SnGeBi2Te5 in R3m, +2.4% uniaxial strain along [1-100] by vdW-DF3-opt1 => energy relative to the unstrained cell 2.631 meV/atom, uniaxial stress, positive in tension 1.128 GPa
Ca2Pt5AuAl4 in #65, +1.5% uniaxial strain along [001] by optB88-vdW => uniaxial stress, positive in tension 3.048 GPa
Na2PdC2 in #164 by HSE => theoretical band gap 1.5 eV [lab value: smallest direct gap 2.09 eV (powder, diffuse reflectance)]
Sn5Se7 in #12 by DFT-LDA => volume 25 Å³ per atom
CaRh4P3 in #123 by HSE (remark: doubtful: it includes the strain energy of another functional's geometry) => energy of formation -1.1 eV per atom
NiAs-type titanium monosulfide by r²SCAN+rVV10 => volume 15 Å³ per atom [lab value: volume 15.18 Å³/atom (diffraction)]
Sr2CuAl in #160 by OFR2 => energy of formation -0.2 eV per atom
magnesium acetylide (MgC2) in #136, +1% biaxial strain in the (001) plane, other dimensions held by HSE => theoretical band gap 3.8 eV
TiZr2MoN4 in #156, on the lattice of TiNb2MoN4 by HSEsol => net moment 0.2 μB per atom
MgAg2In in #225 by HSE => volume 19 Å³ per atom
BaSrAg2P2 in #164 by GGA-PBEsol => bulk modulus 61 GPa
Cd2Sn2PAs3 in #5 by r²SCAN => bulk modulus 58 GPa
Ta2Ti3VC3 in #156 by BEEF-vdW => energy of formation -0.6 eV per atom
InAl4As4Sb in R3m by optB86b-vdW => theoretical smallest direct gap 0.554 eV
AgGaC4P2N2 in #35 by AM05 => mean electron mass 1.68 electron masses
Cs2GeF2Cl4 in I4/mmm, at 1 GPa by HISS => theoretical band gap 5.1 eV
SrPdP in #194 by PET-OMAD-S (machine-learned potential) => shear modulus (Hill average) 34.03 GPa, Young's modulus (Hill average) 89.01 GPa, elastic constant C11 151.1 GPa, elastic constant C12 89.98 GPa, elastic constant C13 37.52 GPa, elastic constant C33 99.88 GPa
SbGaF6 in R-3 by HSE => theoretical band gap 5.0 eV
ZnInAlSeTe3 in #1 by GGA-PBEsol => bulk modulus 33 GPa
Mg2Zn3Te5 in #119, +1.5% uniaxial strain along [110] by MACE-MPA-0 (machine-learned potential) => energy relative to the unstrained cell 0.607 meV/atom, uniaxial stress, positive in tension 0.417 GPa
CsYIn2I4Br2 in #1 by DFT-LDA => mean electron mass 1.29 electron masses
TiMoC in Cm by GGA-PBEsol => elastic Debye temperature 615.8 K
ZrPdAuZn in #216 by SCAN => density of states within about 0.2 eV of the Fermi level 0.558 states/eV per atom, mean Fermi velocity 5.670 10⁵ m/s
Lu3HfPd4 in Cm by r²SCAN => density of states within about 0.4 eV of the Fermi level 0.543 states/eV per atom, energy of mixing from LuPd and HfPd in the Cmcm structure 12.05 meV/atom